DFT results

orthorhombic Cu4Co6SO12 (No. 42); DFT-r2SCAN; magnetic moment 0.0 μB per atom
rhombohedral TiBiSc2O6 (No. 155), at 2 GPa; AM05+U; magnetic moment 0.1 μB per atom
tetragonal RuFe2Co (No. 123); DFT-PBE; magnetic moment 2.0 μB per atom
orthorhombic TiTaO4 (No. 65); DFT-PBE; magnetic moment 0.1 μB per atom
cubic double perovskite Ba2ZnReO6; MS2; magnetic moment 0.1 μB per atom; vs experiment: net moment 0.024 μB/atom (roughly, the net moment of a canted ferromagnet, at 2 K, by SQUID magnetometry, on a polycrystal)
orthorhombic PVO4 (No. 63); DFT-PBE (remark: not the ground state); magnetic moment 0.3 μB per atom
hexagonal Rh6AgNi (No. 187); LDA (VWN); magnetic moment 0.4 μB per atom
monoclinic Cs4Cr2O5 (No. 15); DFT-r2SCAN; magnetic moment 0.0 μB per atom
LaMnCo (Imma); AM05; magnetic moment 1.1 μB per atom
tetragonal Gd2Zr2Co4Ge7 (No. 139); PBE+U; magnetic moment 1.0 μB per atom
B2 cobalt monosilicide; DFT (LDA); magnetic moment 0.1 μB per atom
orthorhombic Cs2MnFeS4 (No. 44), -3% biaxial strain in the (001) plane; optB88-vdW (remark: not the ground state); magnetic moment 0.5 μB per atom
orthorhombic La2NiO4 (No. 69), +6.75% shear strain between [001] and [110]; DFT-PBEsol; magnetic moment 0.0 μB per atom
Sr2SnRuO6 (C2/m); DFT-PBE; magnetic moment 0.2 μB per atom
rhombohedral Li3Fe3NbO8 (No. 166), +1.5% uniaxial strain along [0001], other dimensions held; DFT-PBE; magnetic moment 0.9 μB per atom
orthorhombic chromium thiobromide (CrSBr) (No. 59), +0.8% uniaxial strain along [001]; LDA (VWN); magnetic moment 1.0 μB per atom; vs experiment: unstrained CrSBr (orthorhombic layered van der Waals, Pmmn): saturation moment per atom 0.9167 μB (single crystal, in a saturating field, magnetization)